DFT results

r²SCAN run on CaAl2Si2-type Cd2BaAs2 (remark: doubtful: two programs disagree under PBEsol) finished: mean κ_lat (T = 300 K) = 3.512 W/(m·K), lattice thermal conductivity in the c direction at room temperature = 2.931 W/(m·K), mean κ_lat of the monoisotopic crystal at room temperature = 3.546 W/(m·K) [experiment: thermal conductivity 2.83 W/(m K) (polycrystal, 295 K, laser flash), thermal conductivity 2.8 W/(m K) (polycrystal, 300 K, less the electrons' part)]
GGA-PBEsol run on In2CO (P-4m2) (remark: doubtful: two programs disagree under PBEsol) finished: mean κ_lat (T = 300 K) = 41.62 W/(m·K), lattice thermal conductivity in the c direction at room temperature = 31.68 W/(m·K), mean κ_lat of the monoisotopic crystal at room temperature = 41.94 W/(m·K)
PET-OMAD-S+D3(BJ) (machine-learned potential) run on lithium magnesium nitride (Pnma) finished: mean κ_lat (T = 300 K) = 10.46 W/(m·K), mean κ_lat of the monoisotopic crystal at room temperature = 10.64 W/(m·K)
PET-OMat-S+D3(BJ) (machine-learned potential) run on AlScN2 (P-4m2), +1% (001) biaxial strain finished: mean κ_lat (T = 300 K) = 89.64 W/(m·K), lattice thermal conductivity perpendicular to the c axis at room temperature = 103.5 W/(m·K), lattice thermal conductivity in the c direction at room temperature = 62.00 W/(m·K), mean κ_lat of the monoisotopic crystal at room temperature = 89.72 W/(m·K)
PET-MAD-S 1.6+D3(BJ) (machine-learned potential) run on tetradymite-type Bi2Se2Te, at a pressure of 6 GPa finished: mean κ_lat (T = 300 K) = 4.194 W/(m·K), lattice thermal conductivity perpendicular to the c axis at room temperature = 4.245 W/(m·K), lattice thermal conductivity in the c direction at room temperature = 4.093 W/(m·K), mean κ_lat of the monoisotopic crystal at room temperature = 4.245 W/(m·K) [experiment: Bi2Se2Te (R-3m): thermal conductivity 1.45 W/(m K) (n-type, conductivity 8.3e4 S/m), thermal conductivity 1.45 W/(m K) (total, n-type)]
GGA-PBEsol run on tetragonal lead(II) titanate, +1% axial strain in the [100] direction (remark: doubtful) finished: mean κ_lat (T = 300 K) = 4.324 W/(m·K), lattice thermal conductivity perpendicular to the c axis at room temperature = 5.112 W/(m·K), lattice thermal conductivity in the c direction at room temperature = 2.750 W/(m·K), mean κ_lat of the monoisotopic crystal at room temperature = 4.333 W/(m·K) [experiment: unstrained PbTiO3 (P4mm): thermal conductivity 2 W/(m K) (single crystal)]
PET-OMAD-S (machine-learned potential) run on B2PSb (R3m), at a pressure of 12 GPa finished: mean κ_lat (T = 300 K) = 152.5 W/(m·K), lattice thermal conductivity perpendicular to the c axis at room temperature = 170.1 W/(m·K), lattice thermal conductivity in the c direction at room temperature = 117.2 W/(m·K), mean κ_lat of the monoisotopic crystal at room temperature = 175.8 W/(m·K)
PET-MAD-S 1.6+D3(BJ) (machine-learned potential) run on AlInP2 (P3m1) finished: mean κ_lat (T = 300 K) = 38.51 W/(m·K), lattice thermal conductivity perpendicular to the c axis at room temperature = 44.77 W/(m·K), lattice thermal conductivity in the c direction at room temperature = 25.99 W/(m·K), mean κ_lat of the monoisotopic crystal at room temperature = 38.66 W/(m·K)
PET-OMat-S (machine-learned potential) run on copper indium disulfide (R3m) finished: mean κ_lat (T = 300 K) = 2.633 W/(m·K), lattice thermal conductivity perpendicular to the c axis at room temperature = 3.447 W/(m·K), lattice thermal conductivity in the c direction at room temperature = 1.005 W/(m·K), mean κ_lat of the monoisotopic crystal at room temperature = 2.644 W/(m·K) [experiment: CuInS2 (chalcopyrite, I-42d): thermal conductivity 0.037 W/(cm K)]
PET-MAD-S 1.6 (machine-learned potential) run on Na2Mg2AsSb (P4mm) (remark: doubtful) finished: mean κ_lat (T = 300 K) = 1.628 W/(m·K), lattice thermal conductivity perpendicular to the c axis at room temperature = 1.927 W/(m·K), lattice thermal conductivity in the c direction at room temperature = 1.028 W/(m·K), mean κ_lat of the monoisotopic crystal at room temperature = 1.656 W/(m·K)
PET-MAD-S 1.6 (machine-learned potential) run on ZnMg3O4 (Pm-3m) finished: mean κ_lat (T = 300 K) = 19.61 W/(m·K), mean κ_lat of the monoisotopic crystal at room temperature = 20.46 W/(m·K)
r²SCAN run on zinc orthosilicate (I-42m), at a pressure of 3 GPa finished: mean κ_lat (T = 300 K) = 16.83 W/(m·K), lattice thermal conductivity perpendicular to the c axis at room temperature = 14.38 W/(m·K), lattice thermal conductivity in the c direction at room temperature = 21.73 W/(m·K), mean κ_lat of the monoisotopic crystal at room temperature = 17.50 W/(m·K)
PET-OMat-S+D3(BJ) (machine-learned potential) run on monoclinic aluminum orthoniobate finished: mean κ_lat (T = 300 K) = 14.32 W/(m·K), mean κ_lat of the monoisotopic crystal at room temperature = 14.33 W/(m·K) [experiment: thermal conductivity 2 W/(m K) (polycrystal, 90.6% dense, 298 K, laser flash with DSC heat capacity)]
PET-OMAD-S+D3(BJ) (machine-learned potential) run on Al5As2Sb3 (I-4m2), +2% (001) biaxial strain finished: mean κ_lat (T = 300 K) = 24.74 W/(m·K), lattice thermal conductivity perpendicular to the c axis at room temperature = 28.45 W/(m·K), mean κ_lat of the monoisotopic crystal at room temperature = 25.05 W/(m·K)
PET-OMAD-S (machine-learned potential) run on barium zinc oxide (Cmcm) finished: mean κ_lat (T = 300 K) = 3.807 W/(m·K), mean κ_lat of the monoisotopic crystal at room temperature = 3.827 W/(m·K)
r²SCAN run on B2AsP (P3m1), periodic 4/4 multilayer finished: mean κ_lat (T = 300 K) = 316.2 W/(m·K), lattice thermal conductivity perpendicular to the c axis at room temperature = 428.3 W/(m·K), lattice thermal conductivity in the c direction at room temperature = 92.11 W/(m·K), mean κ_lat of the monoisotopic crystal at room temperature = 342.5 W/(m·K)
r²SCAN run on TeSeO6 (R-3), periodic 1/1 multilayer finished: mean κ_lat (T = 300 K) = 53.56 W/(m·K), lattice thermal conductivity perpendicular to the c axis at room temperature = 47.41 W/(m·K), lattice thermal conductivity in the c direction at room temperature = 65.87 W/(m·K), mean κ_lat of the monoisotopic crystal at room temperature = 55.27 W/(m·K)
PET-OMat-S (machine-learned potential) run on SnSi3 (P3m1) finished: mean κ_lat (T = 300 K) = 38.63 W/(m·K), lattice thermal conductivity perpendicular to the c axis at room temperature = 44.52 W/(m·K), lattice thermal conductivity in the c direction at room temperature = 26.87 W/(m·K), mean κ_lat of the monoisotopic crystal at room temperature = 42.62 W/(m·K)
r²SCAN run on zinc-blende cadmium(II) selenide (F-43m), -0.8% axial strain in the [111] direction finished: mean κ_lat (T = 300 K) = 8.540 W/(m·K), lattice thermal conductivity perpendicular to the c axis at room temperature = 8.494 W/(m·K), lattice thermal conductivity in the c direction at room temperature = 8.631 W/(m·K), mean κ_lat of the monoisotopic crystal at room temperature = 8.854 W/(m·K) [experiment: CdSe (hexagonal, P63mc): thermal conductivity 6.9 W/(m K) (single crystal, along c, undoped); unstrained CdSe (hexagonal, point group 6mm, P63mc): thermal conductivity 6.2 W/(m K) (single crystal, in the basal plane, 293 K); unstrained CdSe (wurtzite, P63mc): thermal conductivity 6.2 W/(m K) (single crystal)]
PET-OMat-S (machine-learned potential) run on HgCdTe2 (Pmn21) finished: mean κ_lat (T = 300 K) = 1.431 W/(m·K), mean κ_lat of the monoisotopic crystal at room temperature = 1.435 W/(m·K)
r²SCAN run on ZnMg2C3N6 (C2/m) finished: mean κ_lat (T = 300 K) = 7.399 W/(m·K)
PET-OMAD-S (machine-learned potential) run on lithium tetrathiophosphate (P-43m) finished: mean κ_lat (T = 300 K) = 1.832 W/(m·K), mean κ_lat of the monoisotopic crystal at room temperature = 1.834 W/(m·K)
PET-OMat-S (machine-learned potential) run on SiGe4 (R3m) finished: mean κ_lat (T = 300 K) = 34.67 W/(m·K), lattice thermal conductivity perpendicular to the c axis at room temperature = 39.70 W/(m·K), mean κ_lat of the monoisotopic crystal at room temperature = 39.55 W/(m·K)
PET-OMAD-S (machine-learned potential) run on CuPt-ordered AlGaAs2 (R3m), at a pressure of 2 GPa finished: mean κ_lat (T = 300 K) = 32.36 W/(m·K), lattice thermal conductivity perpendicular to the c axis at room temperature = 33.09 W/(m·K), lattice thermal conductivity in the c direction at room temperature = 30.91 W/(m·K), mean κ_lat of the monoisotopic crystal at room temperature = 32.73 W/(m·K) [experiment: Al0.5Ga0.5As (alloy, F-43m) at ambient pressure: thermal conductivity 11 W/(m K) (alloy)]
PET-OMAD-S+D3(BJ) (machine-learned potential) run on GeSiC2 (P-6m2), +1% axial strain in the [1-100] direction finished: mean κ_lat (T = 300 K) = 38.52 W/(m·K), lattice thermal conductivity perpendicular to the c axis at room temperature = 56.71 W/(m·K), lattice thermal conductivity in the c direction at room temperature = 2.148 W/(m·K), mean κ_lat of the monoisotopic crystal at room temperature = 40.56 W/(m·K)
r²SCAN run on LiYRhSb (F-43m) finished: mean κ_lat (T = 300 K) = 4.997 W/(m·K), mean κ_lat of the monoisotopic crystal at room temperature = 5.037 W/(m·K)
PET-OMAD-S (machine-learned potential) run on Be8SeO7 (P3m1) finished: mean κ_lat (T = 300 K) = 17.22 W/(m·K), lattice thermal conductivity perpendicular to the c axis at room temperature = 15.89 W/(m·K), lattice thermal conductivity in the c direction at room temperature = 19.87 W/(m·K), mean κ_lat of the monoisotopic crystal at room temperature = 17.87 W/(m·K)
PET-OMAD-S (machine-learned potential) run on Ca7MgSi4 (P-43m) finished: mean κ_lat (T = 300 K) = 2.910 W/(m·K), mean κ_lat of the monoisotopic crystal at room temperature = 2.938 W/(m·K)
PET-OMat-S+D3(BJ) (machine-learned potential) run on wurtzite ZnO (P63mc), +1.5% shear strain between [0001] and [11-20] finished: mean κ_lat (T = 300 K) = 44.69 W/(m·K), lattice thermal conductivity perpendicular to the c axis at room temperature = 42.41 W/(m·K), lattice thermal conductivity in the c direction at room temperature = 49.26 W/(m·K), mean κ_lat of the monoisotopic crystal at room temperature = 49.66 W/(m·K) [experiment: unstrained ZnO (P63mc): thermal conductivity 54 W/(m K) (300 K, handbook value), thermal conductivity 54 W/(m K) (single crystal, along c, 300 K); unstrained ZnO (wurtzite, P63mc): thermal conductivity 60 W/(m K) (in the basal plane)]
GGA-PBEsol run on HgCd2Mg2Te5 (R3m) (remark: doubtful) finished: mean κ_lat (T = 300 K) = 2.314 W/(m·K), lattice thermal conductivity in the c direction at room temperature = 1.468 W/(m·K), mean κ_lat of the monoisotopic crystal at room temperature = 2.346 W/(m·K)
GGA-PBEsol run on cubic Li3Bi (Fm-3m) finished: mean κ_lat (T = 300 K) = 2.719 W/(m·K), mean κ_lat of the monoisotopic crystal at room temperature = 2.732 W/(m·K)
GGA-PBEsol run on ScAgO2 (P63/mmc) finished: mean κ_lat (T = 300 K) = 20.82 W/(m·K), lattice thermal conductivity perpendicular to the c axis at room temperature = 16.87 W/(m·K), lattice thermal conductivity in the c direction at room temperature = 28.74 W/(m·K), mean κ_lat of the monoisotopic crystal at room temperature = 20.90 W/(m·K)